DFT (r2SCAN) predicts that CuF₉FeSr₂ (P2₁) has a largest spin moment on one atom of 4.260 μB.
DFT (PBEsol) predicts that NaFeO₂ (sodium ferrite) (C2/m) has a largest spin moment on one atom of 3.592 μB. In the lab, NaFeO2 (β, Pna21) shows an ordered moment of 4.2 μB (for Fe, 290 K).
SCAN gives MgFe₂O₄ (magnesium ferrite) (I4₁/amd) (-2.4% strain applied along the [100] axis) a largest spin moment on one atom of 4.098 μB. As measured, MgFe2O4 (spinel, Fd-3m) has an ordered moment of 2.48 μB (for Fe, Fe3+ on octahedral B site, 14 mol% Mg on A sites, neutron diffraction).
PBE+U gives Bi₂CrMnO₆ (C2/c) a largest spin moment on one atom of 3.870 μB.
PBE+U predicts that BCEu₃Ni₇ (P6₃/mmc) has a largest spin moment on one atom of 6.770 μB.
DFT (r2SCAN) gives Cr₂Cs₂F₉Rb (P6₃/mmc) a largest spin moment on one atom of 2.840 μB.
DFT (PBE) predicts that Mn₂Si₂Ta (Pbcm) has a largest spin moment on one atom of 1.640 μB.
DFT (PBE) gives FePb2TaO6 (Fm-3m) (on the lattice of ScPb2TaO6) a largest spin moment on one atom of 3.995 μB. Experimentally, unstrained FePb2TaO6 (alloy, R3m) has an ordered moment of 3.08 μB (for Fe, 10 K, neutron powder diffraction).
DFT (PBE) predicts that BCoFePd (I4̄) has a largest spin moment on one atom of 2.650 μB.
rev-vdW-DF2 predicts that alpha-chromia has a largest spin moment on one atom of 2.631 μB. Measurements on it find an ordered moment of 2.8 μB (corundum, for Cr, neutron diffraction).
WC predicts that goethite (HFeO2) (Pnma) has a largest spin moment on one atom of 3.615 μB. As measured, it has an ordered moment of 4 μB (α (goethite), for Fe).
DFT (PBE) gives MnNa₆PSi₃ (P6₃mc) a largest spin moment on one atom of 1.060 μB.
DFT (r2SCAN) predicts that AsCoNaO₄ (R3̄) has a largest spin moment on one atom of 2.690 μB.
PBE+U gives Ba₃CaCr₄O₁₂ (P1) a largest spin moment on one atom of 2.140 μB.
HSEsol gives double perovskite Ba₂MoNiO₆ (remark: not the ground state) a largest spin moment on one atom of 1.739 μB. Experiment gives it an ordered moment of 2.04 μB (for Ni, neutron powder diffraction).
PBE+U gives CrGa₂O₈Sr₃ (P2₁) a largest spin moment on one atom of 2.080 μB.
PBE+U gives weberite-type Gd₃NbO₇ (C222₁) a largest spin moment on one atom of 6.840 μB.
PBE+U predicts that K₃NiO₇Si₂ (P6₃/mmc) has a largest spin moment on one atom of 1.840 μB.
mBJ gives MnSO4 (Cmcm) (spins alternating (001) planes) a largest spin moment on one atom of 4.632 μB. When MnSO4 (Cmcm) is measured, the ordered moment is 4.8 μB (for Mn, at 4.2 K, by neutron diffraction, on a polycrystal).
DFT (r2SCAN) gives K₂Na₂O₅V₂ (P2₁/c) a largest spin moment on one atom of 1.760 μB.
DFT (PBEsol) predicts that trirutile O₆Ta₂V (FM ordering) has a largest spin moment on one atom of 2.163 μB.
DFT (r2SCAN) predicts that AlCoF₆K (Imma) has a largest spin moment on one atom of 2.770 μB.
DFT (r2SCAN) predicts that Cr₃N₄Zr (Cmmm) has a largest spin moment on one atom of 2.853 μB.
DFT (r2SCAN) gives Cl₄CsMnRb (I4mm) (ferromagnetic (101) sheets with alternating magnetization) a largest spin moment on one atom of 4.528 μB.